DFT results

| crystal | space group | system | observed | functional | remark | result |
|---|---|---|---|---|---|---|
| RuO4 (ruthenium(VIII) oxide) | C2/c, No. 15 | - | - | r2SCAN+D3(BJ) | doubtful | directionally averaged hole effective mass (harmonic mean) 4.440 m_0 |
| Mg3HgS4 | P-43m | - | - | PET-OMAD-S (machine-learned potential) | - | lowest optical-branch frequency at the BZ center (negative for an imaginary mode) 49.75 cm^-1 |
| Cd3HgTe4 | Fmm2 | +0.75% uniaxial strain along [110] | - | r²SCAN | - | electron effective mass 0.06 m_0 |
| CoOs3V4 | P4/mmm, No. 123 | - | - | r²SCAN | doubtful: it includes the strain energy of another functional's geometry | enthalpy of formation -0.30 eV per atom |
| BaAu2F12 | P-4m2 | - | - | rev-vdW-DF2 | - | V/N 17.8 Å^3/atom |
| Se2SrTe | P4mm, No. 99 | - | - | BEEF-vdW | - | lowest optical-branch frequency at the BZ center (negative for an imaginary mode) -45.09 cm^-1 |
| SrYMg4Pt2 | Amm2 | - | - | MACE-MPA-0 (machine-learned potential) | - | V/N 23.3 Å^3/atom |
| Cu2ZnSiS4 | Pc | -3% biaxial strain in the (001) plane | unstrained Cu2ZnSiS4 (Pmn21): volume 18.26 Å³/atom (296 K, diffraction) | HSE06 | - | V/N 17.8 Å^3/atom |
| NiB2O4 | C2/c | spins up-up-down-down | - | PBE0-1/3 | - | calculated energy gap 7.55 eV |
| Sc2In4Te3S5 | Pm | - | - | r2SCAN+D3(BJ) | - | V/N 27.7 Å^3/atom |
| FeV2TeO5 | Cm | - | - | rVV10 | - | density of states within about 0.2 eV of the Fermi energy 0.622 states/eV per atom; spin polarization near the Fermi level 13.72 %; largest on-site spin moment 1.746 μB |
| Br4Cl2Cs2Te | I4/mmm, No. 139 | - | - | PBEsol | without LO-TO splitting | highest Γ-point phonon frequency 249 cm^-1 |
| Hf2Co2Cu | P4/mbm | - | - | AM05 | - | V/N 14.6 Å^3/atom |
| Co3Pd5 | P2/m, No. 10 | - | - | HSE06 | not the ground state | density of states within about 0.4 eV of the Fermi energy 0.331 states/eV per atom; largest on-site spin moment 2.558 μB |
| MgZnC | P42/mmc | - | - | r²SCAN | - | onset energy of strong light absorption (abs. coeff. 10/μm) 2.000 eV; spectral reflectance at 589 nm 33.48 %; n(589 nm) 3.651; optical extinction coefficient at a wavelength of 589 nm 0.565; n(193 nm) 2.142; optical extinction coefficient at a wavelength of 193 nm 2.265 |
| Ga8HfMn3 | P3m1, No. 156 | - | - | PBEsol | - | net magnetic moment μ 0.80 μB per atom |
| Ba5MgSTe5 | Cm, No. 8 | - | - | PET-OMat-S+D3(BJ) (machine-learned potential) | - | compression modulus 32 GPa |
| CoPd7 | I4/mmm, No. 139 | - | - | r²SCAN | - | net magnetic moment μ 0.55 μB per atom |
| Cd2SSeTe3Zn3 | Cm, No. 8 | Cm chemical order, 56% hetero-pairs | - | vdW-DF-C09 | doubtful: it includes the strain energy of another functional's geometry | total energy with respect to the Cm configuration with 67% unlike-atom pairs 0.445 meV atom⁻¹ |
| Ba2PdPtSi4 | Amm2, No. 38 | - | - | r²SCAN | - | V/N 22.3 Å^3/atom |
| AgCo2NiRh2 | Amm2, No. 38 | - | - | SevenNet-0 (machine-learned potential) | - | lowest optical-branch frequency at the BZ center (negative for an imaginary mode) 94.20 cm^-1 |
| LaMnIrP2 | F222 | - | - | r²SCAN | doubtful: it includes the strain energy of another functional's geometry | enthalpy of formation -0.99 eV per atom |
| CdHgSe8Si2Tl4 | P-42m, No. 111 | - | - | evGW0@r2SCAN | - | calculated energy gap 1.74 eV |
| R-Nb2O5 | C2/m | -1.2% uniaxial strain along [001] | - | r²SCAN | - | directionally averaged hole effective mass (harmonic mean) 1.909 m_0; total energy per atom referenced to zero strain 1.627 meV atom⁻¹; stress along the uniaxial loading direction (positive for tension) -2.877 GPa |